Simulation summary

r2SCAN+SOC run on A15 AuV3 (space group Pm-3n, cubic), ε_biax = +0.8% in the (110) plane finished: volume = 14.2 Å3/atom; vs lab value: unstrained AuV3 (Pm-3m): volume = 15.57 Å³/atom (diffraction)
PET-OMat-S (machine-learned potential) run on Y2CN2O2 (space group P63/mmc, hexagonal), +0.75% axial strain in the [0001] direction finished: volume = 14.2 Å3/atom
LDA run on Al2In3AsSb4 (space group R3m, rhombohedral), at a pressure of 2 GPa finished: volume = 29.2 Å3/atom
r2SCAN+D3(BJ) run on Cd2Ba2O2SeTe (space group P3m1, trigonal) finished: volume = 26.4 Å3/atom
r²SCAN run on Mg4STe3 (space group Cm), +2% biaxial strain in the (001) plane finished: volume = 31.1 Å3/atom
r²SCAN run on In2Co (space group P4/mmm, tetragonal) finished: volume = 19.2 Å3/atom; vs lab value: In2Co (Fddd): volume = 18.46 Å³/atom (diffraction)
LDA run on Ge3SeTe2 (space group P3m1), +2.4% biaxial strain in the (0001) plane finished: volume = 25.1 Å3/atom
GGA-PBEsol run on strontium carbonate (SrCO3) (space group R3m, rhombohedral) finished: volume = 12.7 Å3/atom; vs lab value: SrCO3 (Pnma): volume = 12.76 Å³/atom (diffraction)
rVV10 run on NSe2O (space group P-1, triclinic), at a pressure of 2 GPa finished: volume = 17.7 Å3/atom
GGA-PBEsol run on LaAuAlSi2 (space group I4mm) finished: volume = 19.4 Å3/atom
Stillinger-Weber (force field) run on Zn3CdSe2Te2 (space group R3m, rhombohedral) finished: volume = 26.7 Å3/atom
MS2 run on B2NP (space group P-4m2, tetragonal), at a pressure of 2 GPa finished: volume = 8.6 Å3/atom
HSE run on ZnY (space group Cmcm, orthorhombic) finished: volume = 24.0 Å3/atom; vs lab value: ZnY (Pm-3m): volume = 22.90 Å³/atom (diffraction)
PET-OMAD-S (machine-learned potential) run on Al3CuRu2 (space group Cmmm, orthorhombic), at a pressure of 7.5 GPa finished: volume = 12.5 Å3/atom
r²SCAN run on Cd2Ba (space group P6/mmm, hexagonal) (remark: doubtful: it relaxed to a cell whose proportions differ from the given one's by over 8%) finished: volume = 33.6 Å3/atom
SCAN run on SnBaSSe (space group Pmm2, orthorhombic) finished: volume = 32.0 Å3/atom